crystal; space group; case; theory; remark; computed VBM–CBM gap [eV]; experiment
zinc-blende GaSb; F-43m; -; G0W0 with spin-orbit coupling; -; 0.57; band gap = 0.8 eV (80 K, optical absorption edge)
Mg3V2O8; Cmce; -; DD-RSH-CAM; -; 6.89; optical gap = 3.85 eV (fundamental absorption boundary, optical absorption)
NaGdSe2; R-3m; -; hybrid DFT (HSE06); -; 2.71; -
Y5AuTe4; P-1; -; hybrid DFT (HSE06); -; 0.00; -
HoClF2; Pnma; -; r2SCAN+rVV10; 4f levels left out; 5.86; -
SrMg2Sb2; P-3m1; start: r²SCAN; GW (G₀W₀@r2SCAN); -; 1.94; -
Ba4Sb4Se11; Pnnm; -; r2SCAN+rVV10; -; 1.35; -
Sc3BO6; Cmc21; -; HSE06+D3; -; 5.66; -
Ti2SnO6; P42/mnm; -; hybrid DFT (HSE06); -; 3.32; -
Mg24Zn8Te31S; R3m; -; HSEsol; -; 2.66; -
TiRhZn; P-3m1; -; DFT (r2SCAN); -; 0.00; -
orthorhombic CaTiO3; -; -; DD-r2SCANH; -; 4.32; band gap = 3.51 eV (powder, 295 K, UV-vis)
Ho3PbN; Pm-3m; -; DFT (r2SCAN); 4f levels left out; 0.00; -
ordered BeSiSb1.875As0.125; C2; -; HSEsol; -; 0.87; -
MgZn2S3; Cmc21; -; G0W0 with spin-orbit coupling; -; 4.33; -
AgGaTeS; Cc; -; DD-RSH-CAM with spin-orbit coupling; -; 1.89; -
AgGa15Se40; P1; -; hybrid DFT (HSE06); -; 0.72; -
Ru2Ir2PtB5; Imm2; -; DFT (r2SCAN); -; 0.00; -
Mg16Nb31VO96; P1; -; hybrid DFT (HSE06); -; 4.18; -
Na2Sc2B2TeO10; P21/c; -; G0W0 with spin-orbit coupling; -; 6.28; -
Ge31B; I-43m; no spin; DFT (r2SCAN); -; 0.00; -
Sr4ZrN4; P-1; -; DD-r2SCANH with spin-orbit coupling; -; 2.26; -
monoclinic Li2ZrO3; C2/c; -; r2SCAN+rVV10; -; 4.43; smallest direct gap = 5.5 eV (powder, UV-vis diffuse reflectance)
KLi2As; Pmmn; -; an optimally tuned hybrid with spin-orbit coupling; -; 1.98; -